Simulation summary

Ni2B (space group No. 140)
functional: r²SCAN
mean atomic volume: 9 Å³/atom
experimental value: volume = 8.82 Å³/atom (diffraction)

Rb2CaCl4 (space group No. 139)
functional: r²SCAN+rVV10
mean atomic volume: 33 Å³/atom